{"compound": "BaPbZr2O6", "space_group": "No. 25", "system": "+6.75% shear strain between [001] and [100]", "method": "GGA-PBE", "mean distance to the nearest neighbour [Å]": 2.171, "shortest distance from Pb to its first shell of neighbours [Å]": 2.382, "longest distance from Pb to its first shell of neighbours [Å]": 2.768}
{"compound": "Sr2ZnN2", "space_group": "No. 139", "system": "-1% biaxial strain in the (001) plane", "method": "GGA-PBEsol", "volume [Å³/atom]": 18.2, "measured": "unstrained Sr2ZnN2 (I4/mmm): volume 19.24 Å³/atom (diffraction)"}
{"compound": "CsBaBr3", "space_group": "No. 62", "system": "on the lattice of CsPbBr3", "method": "LAK", "calculated smallest direct gap [eV]": 4.773}
{"compound": "Tl2InI3", "space_group": "No. 65", "method": "LAK", "calculated band gap [eV]": 1.28}
{"compound": "Cd3ZnS3Se", "space_group": "No. 6", "method": "Stillinger-Weber (force field)", "lowest optical phonon at the zone centre (negative if imaginary) [cm⁻¹]": 88.72}
{"compound": "Pt4SeS7", "system": "two-dimensional crystal", "method": "HSE06@PBE", "calculated band gap [eV]": 2.51}
{"compound": "In2Al3P5", "space_group": "No. 44", "system": "-1% biaxial strain in the (100) plane", "method": "GFN1-xTB (tight binding)", "energy relative to the unstrained cell [meV/atom]": 1.933, "mean in-plane stress, positive in tension [GPa]": -1.337}
{"compound": "NaLiB2O4", "space_group": "I-4", "system": "I-4 order with 33% unlike pairs", "method": "GGA-PBE", "energy relative to the I-4 order with 100% unlike pairs [meV/atom]": -4.411}
{"compound": "VW2TaO8", "space_group": "No. 35", "method": "GGA-PBEsol", "formation energy [eV/atom]": -2.30}
{"compound": "Fe2CoPt2Ir3", "space_group": "No. 25", "method": "PET-OMat-S (machine-learned potential)", "remark": "without LO-TO splitting", "highest zone-center phonon [cm-1]": 214}
{"compound": "CaPd5", "space_group": "No. 191", "method": "GGA-PBEsol", "volume [Å³/atom]": 17.5, "measured": "volume 16.15 Å³/atom (diffraction)"}
{"compound": "WPb2", "space_group": "No. 180", "system": "+2% biaxial strain in the (0001) plane, other dimensions held", "method": "GGA-PBEsol", "mean distance to the nearest neighbour [Å]": 2.972, "shortest distance from Pb to its first shell of neighbours [Å]": 2.972, "longest distance from Pb to its first shell of neighbours [Å]": 3.830}
{"compound": "ScHf3Al12", "space_group": "No. 99", "method": "SevenNet-l3i5 (machine-learned potential)", "formation energy [eV/atom]": -0.42}
{"compound": "In2SeS", "system": "sheet", "method": "LDA", "remark": "doubtful", "ionization potential [eV]": 6.47}
{"compound": "Ti4TaGa4Al", "space_group": "No. 12", "system": "-2% uniaxial strain along [001]", "method": "SevenNet-l3i5 (machine-learned potential)", "volume [Å³/atom]": 15.9}
{"compound": "TiTaO4", "space_group": "No. 115", "system": "on the lattice of ScTaO4", "method": "LDA", "density of states within about 0.2 eV of the Fermi level [states/eV per atom]": 0.776, "spin polarisation near the Fermi level [%]": 72.51, "largest spin moment on one atom [μB]": 0.616}